B3 AgCl by SevenNet-0 (machine-learned potential) -> bulk modulus 35 GPa [experiment: AgCl (Fm-3m): bulk modulus = 44 GPa]
CuFe2Se4 (Fd-3m) by LDA -> energy of formation -0.32 eV per atom
ordered Li₂ZrSi₀.₅Ge₀.₅O₅ (P4̄m2, #115) by rigid-ion Morse (force field) -> volume 11.2 Å³ per atom
AgO (I41/a), +1.5% biaxial strain in the (100) plane by PET-OMAD-S+D3(BJ) (machine-learned potential) -> volume 12.7 Å³ per atom [experiment: unstrained AgO (I41/a): volume = 13.31 Å³/atom (diffraction)]
ordered CoGe₀.₅Si₀.₅ (P4/mmm, #123) by MACE-MPA-0 (machine-learned potential) -> volume 11.3 Å³ per atom
In₆LaLi (P4/mmm, #123), +2% [110] uniaxial strain by GGA-PBEsol (remark: doubtful: the k-mesh, or the interpolation on it, may be too coarse) -> energy relative to the unstrained cell 0.707 meV/atom, uniaxial stress, positive in tension 0.772 GPa
ordered In₀.₅Al₀.₅N (R3m, #160), -1.6% [0001] uniaxial strain by PBE+D3 -> mean electron mass 0.13 electron masses
Cr₂F₅ (C2/c, #15), -0.75% [010] uniaxial strain by GGA-PBE -> lattice constant a 8.064 Å, lattice constant b 7.461 Å, lattice constant c 7.215 Å, density 3.563 g/cm³, mean distance to the nearest neighbour 1.937 Å, shortest distance from Cr to its first shell of neighbours 1.917 Å [experiment: Cr2F5 (C2/c): a = 7.773, b = 7.54, c = 7.44 Å (single crystal, 295 K, single-crystal diffraction, on the paper's own axes)]